At the PBE+D3(BJ) level, As2S3 (P-1) (-1.5% uniaxial strain along [100]) shows a volume of 23.5 Å³ per atom. When unstrained As2S3 (P-1) is measured, the volume is 24.42 Å³/atom (diffraction).